First-principles data

r2SCAN+rVV10 predicts that WMo2O8 (space group P-3m1) (+3% biaxial strain in the (0001) plane) has a lattice constant a of 5.806 Å, a lattice constant c of 5.496 Å, a density of 5.214 g/cm³, a mean distance to the nearest neighbour of 1.793 Å, a shortest distance from O to its first shell of neighbours of 1.705 Å and a longest distance from O to its first shell of neighbours of 1.941 Å.

LDA (VWN) predicts that trigonal LiGeP (space group No. 156) has a hole mass (harmonic mean over directions) of 0.505 m_e.

r2SCAN+SOC gives monoclinic CaPdF5 (space group No. 15) a formation energy of -2.63 eV per atom.

r2SCAN meta-GGA predicts that tetragonal CaPbTe2 (space group No. 123) (remark: without LO-TO splitting) has a highest zone-center phonon of 152 cm⁻¹.

AK13 predicts that trigonal SrAlGaGe2O8 (space group No. 143) (remark: doubtful) has a hole mass (harmonic mean over directions) of 8.197 m_e.

DFT-LDA predicts that trigonal ordered Sn0.5Ge0.25Si0.25 (space group No. 156) has a density of states within about 0.2 eV of the Fermi level of 0.250 states/eV per atom and a mean Fermi velocity of 4.462 10⁵ m/s.

r2SCAN meta-GGA predicts that WV2N (space group C2/m) has a mean distance from the W site to its 2 nearest neighbours of 2.148 Å.

evGW0@PBEsol predicts that rhombohedral Cu3TaS3Te (space group No. 160) (+1.12% shear strain between [0001] and [1-100]) (remark: doubtful: the step to a band edge, which was taken from another method's bands, may not hold here) has a computed band gap of 2.66 eV.

DFT (PBEsol) gives ZnAg2SiTe4 (space group I-42m) a lowest optical phonon at the zone centre (negative if imaginary) of 34.97 cm⁻¹, a mean lattice thermal conductivity at 300 K of 1.739 W/(m K), a lattice thermal conductivity across the c axis at 300 K of 1.888 W/(m K), a lattice thermal conductivity along the c axis at 300 K of 1.440 W/(m K) and a mean lattice thermal conductivity at 300 K with a single isotope of each element of 1.764 W/(m K).

WC gives tetragonal NbMo5 (space group No. 123) a density of states within about 0.2 eV of the Fermi level of 0.572 states/eV per atom.

rev-vdW-DF2 gives IrAsTe (space group P213) a formation energy of -0.32 eV per atom.

r2SCAN meta-GGA predicts that monoclinic CdHg2S3 (space group No. 9) has an electron effective mass of 0.05 electron masses.

PET-OMat-S (machine-learned potential) predicts that Li4Ge4AsP3 (space group R3m) has a volume of 19.1 Å³ per atom.

DFT (PBEsol) predicts that orthorhombic ordered Mg0.75Hg0.25S (space group No. 65) (+1.8% shear strain between [100] and [010]) has an energy relative to the unstrained cell of 0.775 meV/atom and a shear stress of 0.753 GPa.

PET-OMat-S (machine-learned potential) gives tetragonal NbVAu2 (space group No. 123) (+1.5% biaxial strain in the (110) plane) a volume of 16.9 Å³ per atom.

r2SCAN meta-GGA gives CsPbCO3F (space group P-6m2) (+0.5% biaxial strain in the (0001) plane) a lowest optical phonon at the zone centre (negative if imaginary) of -89.38 cm⁻¹.

PET-OMat-S (machine-learned potential) gives YWN3 (space group Pm) (+2.4% biaxial strain in the (001) plane) an energy relative to the unstrained cell of 11.40 meV/atom and a mean in-plane stress, positive in tension of 4.670 GPa.

HSE06 hybrid DFT gives tetragonal Zr2CuAl2 (space group No. 127) (on the lattice of Zr2AuAl2) a computed band gap of 0.00 eV.

HSE06 hybrid DFT predicts that rhombohedral Ag2ZrTeO6 (space group No. 146) has a density of 6.203 g/cm³, a mean distance to the nearest neighbour of 2.037 Å, a lattice constant a of 5.464 Å, a lattice constant c of 16.48 Å and a mean distance from the Zr site to its 6 nearest neighbours of 2.107 Å.

r2SCAN meta-GGA gives NiAs-type IrSn (+1.5% biaxial strain in the (11-20) plane, other dimensions held) a lowest optical phonon at the zone centre (negative if imaginary) of 92.94 cm⁻¹.

BEEF-vdW predicts that tetragonal Ag2ZnTiTe4 (space group No. 82) has a volume of 32.5 Å³ per atom.

r2SCAN meta-GGA predicts that C15 LuIr2 has a volume of 17.3 Å³ per atom. In the lab, it shows a volume of 17.25 Å³/atom (diffraction).

DD-r2SCANH predicts that monoclinic ordered CdSiAs0.5P1.5 (space group No. 5) has a computed band gap of 2.00 eV.

SevenNet-l3i5 (machine-learned potential) gives pyrite-type PdSe2 a formation energy of -0.25 eV per atom.

HSE12 predicts that trigonal CV2 (space group No. 164) (+2% uniaxial strain along [0001]) has a computed band gap of 0.00 eV. In experiments on unstrained VC0.5 (alloy, orthorhombic, Pbcn), the band gap is 0 eV (a metal, no gap).

DFT-LDA predicts that tetragonal Hf2NbInC (space group No. 123) has a formation energy of -0.45 eV per atom.

r2SCAN meta-GGA gives tetragonal FePtP (space group No. 129) (remark: without LO-TO splitting) a highest zone-center phonon of 493 cm⁻¹.

DFT (PBEsol) gives orthorhombic TiTaB2 (space group No. 38) a bulk modulus of 261 GPa.

r2SCAN+SOC predicts that rhombohedral In2NP (space group No. 160) has a volume of 20.4 Å³ per atom.

SCAN gives Ba2TiTaO6 (space group P4/mmm) (remark: doubtful: it includes the strain energy of another functional's geometry) a formation energy of -3.37 eV per atom.

rMS-RPBEl gives MnSb2O6 (space group P-31m) a volume of 12.7 Å³ per atom. When it is measured, the volume is 12.16 Å³/atom (298 K, diffraction).

r2SCAN+rVV10 gives Sc3ZrTi2Co6 (space group Cmmm) (remark: doubtful) a magnetic moment of 0.29 μB per atom.